Simulation summary

monoclinic GaTe, structure relaxed with r2SCAN+rVV10 by RPA => energy of formation -0.44 eV/atom; vs measured: formation enthalpy = -78 kJ/mol, or -0.40421 eV/atom (298 K, calorimetry)
Pb3Bi(PO4)3 (space group Cc) by BLYP => calculated band gap 3.56 eV
orthorhombic NaBF4 by HSE06 => volume 12.3 Å³/atom; vs measured: volume = 12.11 Å³/atom (diffraction)
skutterudite LaRu4Sb12 by revPBE => elastic constant C33 180 GPa, elastic constant C44 38.1 GPa, elastic constant C66 38.1 GPa
ZrCl4 (space group P2/c) by vdW-DF3-opt2 => volume 26.9 Å³/atom; vs measured: volume = 27.82 Å³/atom (diffraction)
defect chalcopyrite CdIn2Te4 (space group I-4, tetragonal), structure relaxed with r2SCAN+rVV10 by DD-r²SCANH with spin-orbit coupling => calculated band gap 1.61 eV; vs measured: band gap = 1.26 eV
1T-NiTe2 by r2SCAN => lattice constant a 3.862 Å, lattice constant c 5.433 Å; vs measured: a = 3.869, c = 5.308 Å (melonite, cadmium iodide type)
zircon-type GdVO4 by rev-vdW-DF2 (remark: in its own antiferromagnetic order) => net moment 0.00 μB/atom
orthorhombic perovskite NaMnF3 by r²SCANh => volume 12.4 Å³/atom; vs measured: volume = 12.76 Å³/atom (diffraction)
monoclinic ZnWO4 by PBEsol => energy of formation -1.99 eV/atom; vs measured: formation enthalpy = -1231 kJ/mol (298 K, Kubaschewski's thermochemical tables)
C1 V2 (space group Pbcn, orthorhombic) by B3LYP => Debye temperature 711 K; vs measured: C1 V2 (phase not stated): Debye temperature = 490 K (calorimetric, low-temperature specific heat)
orthorhombic CsPbBr3 by optB86b-vdW (remark: it relaxed far from the starting structure) => elastic constant C33 16.7 GPa, elastic constant C44 5.9 GPa, elastic constant C66 7.4 GPa
FeI2 (space group P-3m1), on the r2SCAN+U+rVV10 structure by HISS => calculated band gap 3.17 eV
Ti3GeC2 MAX phase by r²SCAN-L (remark: without LO-TO splitting) => top optical phonon 664 cm-1; vs measured: highest zone-centre phonon = 664 cm⁻¹ (highest Raman-active mode, A1g, Raman spectroscopy)
full-Heusler LiPd2Ge by optB88-vdW => lattice constant a 6.079 Å; vs measured: a = 6.01 Å (Heusler (L2_1A type), X-ray diffraction)
Mn3 Sn1 (space group P6_3/mmc, hexagonal) by optB88-vdW => lattice constant a 5.483 Å, lattice constant c 4.367 Å; vs measured: a = 5.67, c = 4.53 Å (diffraction)
KFeO2 (space group Pbca) by LAK (remark: in its own antiferromagnetic order) => net moment 0.00 μB/atom
MnSO4 (space group Cmcm) by LDA => energy of formation -1.62 eV/atom; vs measured: formation enthalpy = -251.2 kcal/mol (291 K)
monoclinic WO3 (space group P21/c), on the r2SCAN structure by evGW0 => calculated band gap 3.31 eV; vs measured: band gap = 2.8 eV (monoclinic)
tetragonal CsPb2Br5 by revPBE => bulk modulus 7 GPa; vs measured: bulk modulus = 11.5 GPa (tetragonal layered, high-pressure diffraction)
Al1 As1 by LAK => isotropic shear modulus 47.8 GPa, isotropic Young's modulus 118 GPa, isotropic Poisson's ratio 0.230, elastic constant C11 117 GPa, elastic constant C12 50.2 GPa, elastic constant C13 50.2 GPa; vs measured: shear modulus = 44 GPa, Young's modulus = 116 GPa, Poisson's ratio = 0.3 (zincblende), C11 = 120.2 GPa, C12 = 57.5 GPa (zincblende)
rock-salt SrO by revPBE => volume 18.0 Å³/atom; vs measured: volume = 14.99 Å³/atom (diffraction)
Ir1 S2 (space group Pnma, orthorhombic), geometry optimized with r2SCAN by r²SCAN0 => calculated least direct gap 1.94 eV; vs measured: optical gap = 0.9 eV (298 K)
Fe2CoGa (space group F-43m) by PBE+D3 => volume 11.4 Å³/atom; vs measured: Fe2CoGa (Fm-3m): volume = 11.99 Å³/atom (diffraction)